crystal & symmetry & case & functional & remark & result & measured \\
\hline
Zn2Al2S5 & P21 & - & r²SCAN & - & calculated energy band gap 3.72 eV & - \\
GaCoLa₂O₆ & C2/m & - & r²SCAN+rVV10 & - & D_calc 7.43 g/cm3; energy above the convex hull of competing phases -10 meV atom⁻¹; cohesive energy per atom 6.20 eV per atom & - \\
Pt₂RhBa₆ & Pnnm & - & isotropic Eliashberg theory in r²SCAN & - & r2SCAN superconducting transition temperature from isotropic Eliashberg theory 0.0 K & - \\
ThOTe & P4/nmm & - & r²SCAN+rVV10 & - & D_calc 9.58 g/cm3; energy above the convex hull of competing phases -97 meV atom⁻¹; cohesive energy per atom 6.84 eV per atom & density 9.72 g/cm³ (PbFCl type, X-ray density, X-ray diffraction) \\
LiLa2FeO6 & R-3 & - & HSE & - & calculated smallest direct gap 2.86 eV; calculated Eg (with SOC) 2.74 eV & - \\
Sc₂Sr & I4/mmm & - & r²SCAN & - & calculated energy band gap 0.00 eV & - \\
In₂SbP & I4̄2d & - & Boltzmann equation in r²SCAN+rVV10 & - & off-diagonal share of the lattice thermal conductivity at 300 K from r2SCAN Boltzmann transport 0.90 %; anisotropy factor κ_lat(max)/κ_lat(min) at T = 300 K from the BTE with the r2SCAN meta-GGA 1.06; smallest principal value of the lattice thermal conductivity tensor at 300 K from the Boltzmann transport equation with r²SCAN 12.87 W/(m K); mean relative phonon linewidth at 300 K (BTE, r2SCAN) 0.71 %; mean κ_lat at T = 300 K obtained by solving the phonon Boltzmann equation with r2SCAN force constants 13.39 W/(m K) & - \\
GaInCuAgTe₄ & I4̄ & - & r²SCAN & - & κL along a at 300 K (BTE, r2SCAN) 3.73 W/(m K); κph(300 K) parallel to b from the Peierls–Boltzmann equation at the r²SCAN level 3.73 W/(m K); lattice thermal conductivity along the c axis at 300 K (BTE, r2SCAN) 3.47 W/(m K); phonon mean-free-path at a normalised accumulated thermal conductivity of 0.5 at 300 K (Peierls–Boltzmann equation, r²SCAN) 128.7 nm; isotopically pure average lattice thermal conductivity at 300 K (r2SCAN, BTE) 3.66 W/(m K); four-phonon scattering fraction for heat-carrying modes at 300 K from the Boltzmann transport equation with r2SCAN 18.0 % & - \\
In₂MnF₆ & Imma & - & an independent-particle absorption spectrum (r²SCAN+rVV10, shifted to HSE06's gap) & - & maximum theoretical power conversion efficiency (PCE) of a solar absorber layer 30 nm thick 0.125 %; calculated blueshift of the optical absorption onset from the electronic band gap 0.04 eV; optical anisotropy Δn (589 nm) 0.064; refractive index n (λ = 589 nm) 1.60 & - \\
Gd₂ICl₅ & Amm2 & temperature: 300 & HSE06+D3 & without scattering by spins & lattice thermal conductivity (LTC) along the highest-LTC direction, HSE06-BTE, 300 K 3.30 W/(m K); HSE06-BTE average κ_lat at 300 K with no isotope scattering 2.00 W/(m K); lattice thermal conductivity along the a axis at 300 K from the Boltzmann transport equation with HSE06 1.94 W/(m K); HSE06 phonon thermal conductivity in the b direction at 300 K from Boltzmann transport theory 3.30 W/(m K); κL,c (300 K, BTE, HSE06) 0.71 W/(m K) & - \\
LiGeI₃ & Cmc2₁ & - & HSE06+D3 & - & calculated smallest direct gap 3.00 eV; D_calc 4.93 g/cm3; energy above the convex hull of competing phases 24 meV atom⁻¹ & - \\
PaCo12B6 & R-3m & - & Meep, on r²SCAN & - & WGP ER (λ = 193 nm) 23.3 dB; wire-grid polarizer transmittance at 193 nm 30 % & - \\
InAg₃Rb₂ & Pmma & - & r²SCAN & - & modulus of rigidity (G) 14 GPa; modulus of elasticity 36 GPa & - \\
W₂Si & I4/mcm & - & Eliashberg theory (on r²SCAN's linear response, with PBEsol's spin-orbit correction) & - & clean-limit coherence length (r2SCAN, with any SOC correction) 164 nm; λ × mean-squared phonon energy from r2SCAN (SOC correction included, if any) 274 meV²; logarithmic moment ω_log of the Eliashberg spectral function at the r2SCAN level, after any spin-orbit correction 16.7 meV & - \\
AlIn₂P₃ & Imm2 & - & r²SCANh & - & heat of formation -0.52 eV per atom & - \\
AuScGe & P6₃mc & - & r²SCAN, with independent particles & - & extinction coefficient κ of the film at a wavelength of 365 nm 2.70; index of refraction of the film at 365 nm 2.58 & - \\
Sr2YTaO6 & I4/m & - & HSE & - & calculated smallest direct gap 5.52 eV; D_calc 6.38 g/cm3; energy above the convex hull of competing phases 16 meV atom⁻¹ & Sr2YTaO6 (P21/c): optical gap 4.7 eV (at room temperature, from the onset of optical absorption) \\
spinel Ga₂MnO₄ & - & - & r²SCAN+U & - & magnetization M 0.00 μB per atom & - \\
VSr₂O₄ & I4/mmm & - & r²SCANh & - & calculated energy band gap 1.71 eV & - \\
Ir₂Bi₅O₁₂ & C2/m & - & r²SCAN & - & volume 14.5 Å^3/atom & - \\
Sc₃SiTe₂ & P3̄m1 & - & r²SCAN & - & mean imaginary relative permittivity ε″ due to interband transitions in the 800–2500 nm range 6.3; mean absorption cross section per unit volume of a small sphere in water at wavelengths from 700 to 1350 nm 5.6 μm² per μm³; mean absorption cross section per unit volume of a small sphere in water at wavelengths from 400 to 700 nm 16.3 μm² per μm³ & - \\
NiTeO4 & P21/c & - & Boltzmann equation in r²SCAN+U & without scattering by spins & r2SCAN+U Boltzmann-transport phonon thermal conductivity anisotropy factor (highest/lowest direction) at T = 300 K 1.63; κ_lat along the lowest-conductivity axis (T = 300 K, BTE, r²SCAN+U) 15.82 W/(m K); average lattice thermal conductivity at 300 K from the Boltzmann transport equation with r2SCAN+U 19.51 W/(m K) & - \\
La₃SrTe₄ & Cmmm & - & GGA-PBEsol & - & modulus of rigidity (G) 26 GPa; modulus of elasticity 68 GPa & - \\
Be2SeS & P-4m2 & - & Boltzmann equation in the hybrid HSE06 & - & relative coherence contribution to the lattice thermal conductivity at 300 K (BTE, HSE06) 0.08 %; lattice thermal conductivity anisotropy κ_max/κ_min at 300 K (HSE06) 1.39; smallest eigenvalue of the HSE06 κl tensor at 300 K 66.74 W/(m K); mean relative phonon linewidth at 300 K (HSE06) 0.2 %; mean phonon thermal conductivity at 300 K from Boltzmann transport with the HSE06 hybrid functional 84.21 W/(m K) & - \\